Simulation summary

We ran r²SCAN on L21 Fe₂TiAl and found that its density is 6.39 g/cm³, its energy above competing phases is 45 meV/atom and its states at Fermi level is 0.78 per eV per atom.
When CaTi₇Co₁₆Ge₈ (Fm3̄m, No. 225) is calculated with r²SCAN, the volume is 12.4 Å³/atom.
When K₃TaS₄ (Pnma, No. 62) is calculated with r2SCAN+rVV10, the energy of formation is -1.48 eV/atom.
When Li2MnN2 (P-3m1) is calculated with r2SCANh, the calculated band gap is 2.04 eV.
When the (111̄) surface plane of Ca₂FeSbO₆ (P2₁/c, No. 14) is calculated with r2SCAN+U, the surface energy is 1.40 J/m2.
We ran HSE on β-Si₃N₄ (P6₃/m, No. 176) and found that its volume is 10.4 Å³/atom. When Si3N4 (P63/m) is measured, the volume is 10.40 Å³/atom (295 K, diffraction).
When Ge₂SiO₆ (C2/c, No. 15) is calculated with r²SCAN, the shear modulus is 20 GPa and the Young's modulus is 49 GPa.
We ran r²SCAN on the (201) surface plane of Th₂MgGa₂ (P4/mbm, No. 127) and found that its work function is 3.66 eV.
We ran r²SCAN on Y₇NbV₈O₃₂ (I4̄, No. 82) and found that its largest atomic moment is 0.66 μB, its magnetisation is 0.00 T and its lead of parallel spins over the best other order is -1 meV per magnetic atom.
We ran RPBE on the (113) surface plane of TmZr₂Pd₉ (P4/mmm, No. 123) and found that its adsorption energy of CO by RPBE is -1.50 eV.
When Rb₂TeSe₄ (C2/m, No. 12) is calculated with HSE, the calculated band gap is 1.71 eV.
When BaVN2 (P4/nmm) is calculated with HSE, the calculated least direct gap is 1.63 eV and the calculated band gap with spin-orbit coupling is 1.63 eV.
We ran r²SCAN on the (112) surface plane of SrZnIn₃ (I4mm, No. 107) and found that its adsorption energy of whole NH3 in r2SCAN is -0.78 eV.
When Sn₅(BF₄)F₉ (P2₁/c, No. 14) is calculated with r2SCAN+rVV10, the density is 4.63 g/cm³, the energy above competing phases is 0 meV/atom and the cohesive energy is 4.45 eV/atom.
When the (0001) surface of ZrFe3Ge2 (P63/mmc) is calculated with r²SCAN, the adsorption energy of H by r2SCAN is -1.06 eV, the adsorption energy of O by r2SCAN is -3.00 eV and the adsorption energy of H less that of O by r2SCAN is 1.94 eV.
We ran r²SCAN on the (112̄3) surface plane of Mg₂PdCu₃ (R3̄m, No. 166) and found that its surface energy is 1.40 J/m2.